{"compound": "PdAu2Cu3Sn2", "space_group": "Pm", "method": "DFT-LDA", "theoretical E_gap [eV]": 0.0}
{"compound": "orthorhombic WO3 (tungstia)", "space_group": "Cmcm, #63", "method": "GW (G₀W₀@PBE)", "theoretical E_gap [eV]": 2.3, "expt.": "WO3 (phase not stated): band gap = 2.8 eV (indirect, approximate)"}
{"compound": "cubic Na4BrCl3", "space_group": "Pm-3m, #221", "system": "+3% biaxial strain in the (001) plane", "method": "HSE06@PBE", "theoretical E_gap [eV]": 5.9}
{"compound": "TiGeO4", "space_group": "P21/c", "system": "-4.5% uniaxial strain along [100], other dimensions held", "method": "HSEsol", "theoretical E_gap [eV]": 3.3}
{"compound": "trigonal Al4Se3S", "space_group": "P3m1, #156", "method": "HSE06@PBE", "theoretical E_gap [eV]": 1.9}
{"compound": "orthorhombic Th-Cd compound Th3Cd5", "space_group": "Cmcm, #63", "system": "on the lattice of Th3Tl5", "method": "GGA-PBEsol", "theoretical E_gap [eV]": 0.0}
{"compound": "orthorhombic Sn2GeSiO8", "space_group": "Cmm2, #35", "system": "-4.5% uniaxial strain along [001], other dimensions held", "method": "PBEsol+D3(BJ)", "theoretical E_gap [eV]": 2.1}
{"compound": "cubic perovskite barium metatitanate", "system": "+3.6% shear strain between [001] and [110]", "method": "GW (G₀W₀@LDA)", "theoretical E_gap [eV]": 2.9, "expt.": "unstrained BaTiO3 (Pm-3m): band gap = 3.41 eV (thermal gap from high-temperature equilibrium conductivity (above 600 C), conductivity minimum vs PO2)"}
{"compound": "monoclinic Ti3Se4 (titanium selenide)", "space_group": "C2/m, #12", "method": "vdW-DF-cx", "theoretical E_gap [eV]": 0.0, "expt.": "band gap = 0 eV (metallic, no gap)"}
{"compound": "tetragonal BiPb2NbO6 (bismuth lead niobium oxide)", "space_group": "P4/mmm, #123", "method": "GGA-PBEsol", "theoretical E_gap [eV]": 0.0}
{"compound": "MnFeCo3Ni3", "space_group": "P4mm", "system": "+4.5% uniaxial strain along [001]", "method": "WC", "theoretical E_gap [eV]": 0.0}
{"compound": "rhombohedral SnGeTe2", "space_group": "R-3m, #166", "method": "HSE", "theoretical E_gap [eV]": 0.4}
{"compound": "Ta3AlC2", "space_group": "P63/mmc", "system": "-1% biaxial strain in the (0001) plane", "method": "GGA-PBEsol", "theoretical E_gap [eV]": 0.0}
{"compound": "hexagonal TiN (titanium(III) nitride)", "space_group": "P6_3/mmc, #194", "system": "+2% uniaxial strain along [11-20], other dimensions held", "method": "BLYP", "theoretical E_gap [eV]": 0.0, "expt.": "unstrained TiN (phase not stated): band gap = 0 eV (metallic, no gap)"}
{"compound": "cubic Ga4Sb3As", "space_group": "P-43m, #215", "system": "on the lattice of In4Sb3As", "method": "GGA-PBEsol", "theoretical E_gap [eV]": 0.0, "expt.": "unstrained GaAs0.25Sb0.75 (alloy, F-43m): band gap = 0.68 eV (polycrystal, 300 K, optical)"}
{"compound": "monoclinic TiSe2O6", "space_group": "P2_1/c, #14", "method": "PBE0+D3(BJ)-ATM", "theoretical E_gap [eV]": 4.7}
{"compound": "monoclinic Sc5Al3N8 (scandium aluminum nitride)", "space_group": "Pm, #6", "system": "Pm order with 33% unlike pairs", "method": "TPSS", "theoretical E_gap [eV]": 0.5}
{"compound": "β-gallium mononitride", "method": "GW (G₀W₀@PBE)", "theoretical E_gap [eV]": 2.4, "expt.": "band gap = 3.23 eV (zincblende, 298 K)"}
{"compound": "monoclinic Si2SSe3", "space_group": "C2, #5", "method": "HSE06+D3(BJ)", "theoretical E_gap [eV]": 3.3}
{"compound": "Ba2CoWO6", "space_group": "Fm-3m", "method": "PW91", "theoretical E_gap [eV]": 0.0, "expt.": "optical gap = 2.32 eV (powder, surface photovoltage at room temperature)"}
{"compound": "TaN", "space_group": "P-62m", "system": "+3% biaxial strain in the (0001) plane, other dimensions held", "method": "GGA-PBEsol", "theoretical E_gap [eV]": 0.0, "expt.": "unstrained TaN (ε, hexagonal, P-62m): band gap = 0 eV (a metal, no gap)"}
{"compound": "orthorhombic HfTi3CN3", "space_group": "Amm2, #38", "method": "GGA-PBE", "theoretical E_gap [eV]": 0.0}
{"compound": "hexagonal LuLaRu6Si4 (lutetium lanthanum ruthenium silicide)", "space_group": "P6/mmm, #191", "system": "at 3 GPa", "method": "revTPSS", "theoretical E_gap [eV]": 0.0}
{"compound": "GaAl2As2Sb", "space_group": "P3m1", "method": "r²SCAN", "theoretical E_gap [eV]": 0.4}
{"compound": "hexagonal TiMoN2 (titanium molybdenum nitride)", "space_group": "P-6m2, #187", "system": "on the lattice of ZrMoN2", "method": "GGA-PBE", "theoretical E_gap [eV]": 0.0}
{"compound": "orthorhombic TiHfO4 (titanium hafnium oxide)", "space_group": "Cmmm, #65", "system": "+1.6% biaxial strain in the (001) plane", "method": "GLLB-SC", "theoretical E_gap [eV]": 4.2, "expt.": "TiHfO4 (orthorhombic, Pbcn): optical gap = 3.42 eV (film, annealed, indirect allowed transition, XPS Hf:Ti 0.38:0.62, optical absorption)"}
{"compound": "trigonal Au-In-Sn compound Au3In4Sn2", "space_group": "P-3m1, #164", "system": "+0.75% uniaxial strain along [0001]", "method": "DFT-LDA", "theoretical E_gap [eV]": 0.0}
{"compound": "orthorhombic ScTaO4 (scandium orthotantalate)", "space_group": "Pnc2, #30", "method": "r²SCAN", "theoretical E_gap [eV]": 4.2}
{"compound": "rhombohedral Al2CO (aluminium monoxycarbide)", "space_group": "R3m, #160", "method": "rSCAN", "theoretical E_gap [eV]": 0.0}
{"compound": "hexagonal diamond Si", "space_group": "P63/mmc", "system": "+1% uniaxial strain along [1-100], other dimensions held", "method": "GLLB-SC", "theoretical E_gap [eV]": 0.7, "expt.": "unstrained Si (4-layer polytype, P63/mmc): band gap = 1.2 eV (optical transmission)"}
{"compound": "trigonal MgZnO2 (magnesium zinc oxide)", "space_group": "P3m1, #156", "method": "GGA-PBEsol", "theoretical E_gap [eV]": 1.5, "expt.": "Mg0.5Zn0.5O (alloy): band gap = 4.5 eV (film, metastable solid solution)"}
{"compound": "orthorhombic AgCuAs2S2", "space_group": "Pmc2_1, #26", "system": "+1.6% uniaxial strain along [100]", "method": "GGA-PBEsol", "theoretical E_gap [eV]": 0.0}